DFT results

At the DFT-PBEsol level, La₄P₃Te (Pm-3m, cubic) shows a formation energy of -1.54 eV/atom.
At the DFT-PBEsol level, intermetallic NbAgCuAl (P4mm, tetragonal) shows a formation energy of -0.12 eV/atom.
According to PET-OMAD-S (machine-learned potential), Li8SeS3 (Pm-3m) has a formation energy of -1.33 eV/atom.
Measurements on La2O2S (P-3m1) find a formation enthalpy of -1724 kJ/mol (powder, average of compiled experimental values). At the DFT-PBEsol level, hexagonal La₂O₂S (P-3m1, trigonal) shows a formation energy of -3.25 eV/atom.
According to LAK, potassium niobium oxide (KNbO₂) (P6₃/mmc, hexagonal) (remark: doubtful: it includes the strain energy of another functional's geometry) has a formation energy of -2.38 eV/atom.
At the DFT (r2SCAN) level, HfTa₂CN₂ (P3m1, trigonal) shows a formation energy of -1.15 eV/atom.
According to DFT-PBEsol, intermetallic W₂IrAg (Pmm2, orthorhombic) has a formation energy of 0.21 eV/atom.
At the DFT-PBEsol level, TiNbN (P3m1) shows a formation energy of -1.23 eV/atom.
At the DFT (LDA) level, hafnium tantalum carbide (HfTa₂C₃) (I4/mmm, tetragonal) shows a formation energy of -0.80 eV/atom.
According to WC, niobium molybdenum germanide (NbMoGe₄) (P4/mmm, tetragonal) has a formation energy of -0.30 eV/atom.
According to DFT-PBEsol, V3CdN (Pm-3m) has a formation energy of -0.47 eV/atom.
At the DFT (r2SCAN) level, tantalum tungsten molybdenum carbide (TaW₂MoC₄) (Pmm2, orthorhombic) shows a formation energy of -0.25 eV/atom.